| formula | space group | case | theory | remark | result | experimental value |
|---|---|---|---|---|---|---|
| ScPtAl | Pnma | (001) surface, 3.8 Å film | optPBE-vdW | - | workfunction 3.4 eV | - |
| GaCoV3Se8 | R3m | substitutional P on the Se site (P_Se) (next to 1 Ga and 3 V), site fraction 1/16 | r²SCAN | doubtful: the average over energy may be far from the value at the Fermi level itself, and can even change the other way | DOS near E_F (about ±0.4 eV) 0.260 states/eV per atom; spin polarization near E_F 64.36 % | - |
| Al3NiIr2Y3 | P-62m | (10-10) surface plane, 17.9-Å-thick slab | HSEsol | - | DOS near E_F (about ±0.2 eV) 0.530 states/eV per atom | - |
| In3Zn2 | - | (100)-oriented film, thickness of about 11 Å, with substitution of the outermost In by Ga | HSE | - | calculated E_gap 0.0 eV | - |
| PdRu3Zr2Si3 | Amm2 | (010) surface plane, 5.4-Å-thick slab | HSE | doubtful: it includes the strain energy of another functional's geometry | E_surf 2.5 J/m2 | - |
| BaIr8P4 | P-1 | As substituting for P, 1 in 8 | HSE | - | DOS near E_F (about ±0.4 eV) 0.291 states/eV per atom | - |
| A15 Mo3Pt | Pm-3n | Ga substituting for Mo, 1 in 24 | r²SCAN | - | DOS near E_F (about ±0.4 eV) 0.926 states/eV per atom | - |
| RaSb2O6 | P-31m | (11-20) surface plane, 8.0-Å-thick slab | r2SCAN+D4 | - | valence band maximum below the vacuum level 7.1 eV | - |
| Al3Fe8Nb | P3m1 | neutral Nb antisite on the Al site (NbAl) (next to 3 Al, 12 Fe and 1 Nb), 36-atom supercell, referenced to the pure elements | r²SCAN | - | defect formation energy -0.1 eV | - |
| NbZrO4F | P222_1 | substitutional S on the O site (SO) (next to 1 Nb), site fraction 1/16 | HSE | - | calculated largest energy gap near the Fermi level 3.196 eV; calculated ε(lowest unoccupied) − ε(highest occupied) 3.196 eV | - |
| ZrNb3O6 | R-3 | V substituting for Nb, 1 in 12 | HSE | - | calculated largest energy gap near the Fermi level 1.969 eV; calculated ε(lowest unoccupied) − ε(highest occupied) 1.969 eV | - |
| TaY6O12 | R-3 | substitutional S on the O site (SO) (next to 4 Y), dopant: S, 8.33% | TPSS | - | DOS near E_F (about ±0.4 eV) 0.170 states/eV per atom | - |
| Zn4Cu3Ag | P4/mmm | neutral Zn vacancy defect (VZn), 32-atom supercell, referenced to the pure elements | GGA-PBEsol | doubtful | defect formation energy 1.2 eV | - |
| Au5PdCa8 | I-4 | neutral H at an interstitial site (H_i), simulation box of 28 atoms | MS-B86bl | - | DOS near E_F (about ±0.4 eV) 0.484 states/eV per atom | - |
| Cu4Si2Te3Se3 | P1 | - | HSE | - | V/N 24 Å³/atom | - |
| VHf2Ba3O9 | P-3m1 | neutral O vacancy defect (Va_O) (next to 2 Hf), simulation box of 30 atoms | SOGGA | - | spin polarization near E_F 76.89 %; net spin magnetization integrated over the cell 2.962 μ_B; maximum local spin moment 1.435 μ_B | - |
| ZrSc2Pt3Zn3 | Amm2 | - | GGA-PBEsol | - | DOS near E_F (about ±0.4 eV) 0.679 states/eV per atom; maximum phonon frequency at Γ (simulation cell) 229.1 cm-1; ΔH_mix relative to ScPtZn (P-62m) and ZrPtZn (P-62m) 2.751 meV/atom | - |
| AlIr8 | I4/mmm | (001) surface plane, 3.8-Å-thick slab | GGA-PBEsol | - | calculated E_gap 0.0 eV | - |
| La2Mn4RhB4 | Fmmm | - | GGA-PBEsol | - | calculated E_gap 0.0 eV | - |
| SrBiO2Br | P21/m | (110) surface, 10.8 Å film | HSE | - | calculated E_gap 4.3 eV | - |
| Bi3Au3Ba | P6_3/m | neutral Bi vacancy defect (VBi), 28-atom supercell, referenced to the pure elements | r2SCAN+D3(BJ)-ATM | doubtful: it includes the strain energy of another functional's geometry | defect formation energy 1.1 eV | - |
| Cu5FeAg10 | P4mm | middle pair | GGA-PBEsol | doubtful | binding energy E_b of the defect pair (negative for attraction) -0.041 eV | - |
| Ti2HfSb | - | (001)-oriented film, ca. 8 Å thick, in the ordered crystal's own setting, outermost Ti sites occupied by Ta | r²SCAN | - | DOS near E_F (about ±0.2 eV) 0.896 states/eV per atom | - |
| OsOF3 | Cmcm | sheet, 1 layer | r2SCAN+D3(BJ) | doubtful: the average over energy may be far from the value at the Fermi level itself, and can even change the other way | DOS near E_F (about ±0.2 eV) 0.163 states/eV per atom | - |
| PdIrGe | P4/nmm | substitutional Co on the Ir site (CoIr), site fraction 1/8 | GGA-PBEsol | - | DOS near E_F (about ±0.4 eV) 0.756 states/eV per atom; spin polarization near E_F -9.93 %; net spin magnetization integrated over the cell 0.876 μ_B; maximum local spin moment 0.644 μ_B | - |
| Ni2CaSiAs | I4mm | substitutional P on the As site (PAs), site fraction 1/5 | r²SCAN | - | energy of substitution -0.5 eV | - |
| AgBiSTe | P4/nmm | - | HSE | - | DOS near E_F (about ±0.2 eV) 0.076 states/eV per atom | - |
| SiSTe | P2_1/c | atomically thin sheet, 2 monolayers | HSE06+D3 | - | calculated E_gap 2.9 eV | - |
| InClBr2 | P1 | atomically thin sheet, thickness 1 layer | rVV10 | - | calculated minimum direct band gap 2.846 eV | - |
| CoFeCaC2 | I-4m2 | - | r²SCAN | - | DOS near E_F (about ±0.2 eV) 0.401 states/eV per atom | - |
| CrKO2 | P6_3/mmc | neutral Cr vacancy defect (VCr), simulation box of 32 atoms | r²SCAN | not the ground state | net spin magnetization integrated over the cell 18 μ_B; maximum local spin moment 2.615 μ_B | - |
| MgSO4 | F-43m | - | GGA-PBEsol | - | V/N 20 Å³/atom | MgSO4 (Pnma): volume = 11.39 Å³/atom (300 K, diffraction) |